GaTlSe2 (space group I4/mcm), (110) surface plane by r²SCAN+rVV10 => surface energy 0.29 J/m²
GaCdSbS (space group Pmn21) by r²SCAN+rVV10 => formation energy -0.48 eV per atom
Ta2ZnGa2Al3 (space group P-4m2) by r2SCAN meta-GGA => density of Ta d states at the Fermi level 0.699 per eV per Ta atom
BiIrZr (space group F-43m) by r²SCAN+rVV10 => density 12.35 g/cm³, energy above competing phases -143 meV/atom, cohesive energy 6.15 eV/atom
Rb2P2S6 (space group Immm) by HSE06 hybrid DFT => calculated band gap 2.83 eV
AgLi2P (space group P63/mmc) by r2SCAN meta-GGA => density 4.07 g/cm³, energy above competing phases 5 meV/atom, cohesive energy 2.90 eV/atom, states at Fermi level 0.06 per eV per atom
NiHo2Si (space group P21/m) by r²SCAN+DMFT at 600 K with a fixed double counting, paramagnetic (remark: 4f levels left out; 4f moments left out) => paramagnet's gap by DMFT 0.0 eV, mass enhancement by DMFT 1.04, electronic heat capacity coefficient γ by DMFT, per formula unit 3.8 mJ/(mol K²), largest instantaneous local moment along one axis by DMFT 0.99 μB, paramagnet's largest lasting local moment along one axis by DMFT 0.00 μB
Ga2K3As2 (space group Immm), (001) surface plane by r2SCAN meta-GGA => work function 1.55 eV
ScCoSi (space group Pnma) by DFT-LDA => calculated band gap 0.00 eV
V4AlC3 MAX phase (space group P63/mmc), (10-10) surface by r2SCAN meta-GGA => surface energy 2.14 J/m²
RhScTe (space group F-43m) by r²SCAN+rVV10 => bulk modulus 125 GPa
La3Ni2In7 (space group Cmmm), (151) surface, no spin by r2SCAN meta-GGA => work function 3.59 eV
Cs2SiP2 (space group Ibam) by r2SCAN meta-GGA => formation energy -0.62 eV per atom
Fe3PbSi2 (space group P6/mmm) by r2SCAN meta-GGA => largest atomic moment 2.29 μB, magnetisation 0.00 T, size of the spin polarisation at Fermi level 0.00 %, lead of parallel spins over the best other order -48 meV per magnetic atom
beta-Zr2N2S by the RPA on formation and cohesion (on r²SCAN's orbitals) => cohesive energy by the RPA 6.68 eV per atom
AlMnCu2 Heusler alloy (space group Fm-3m) by r2SCAN meta-GGA => bulk modulus 132 GPa; vs expt.: bulk modulus 109.9 GPa (300 K, from the elastic constants measured by Michelutti et al.)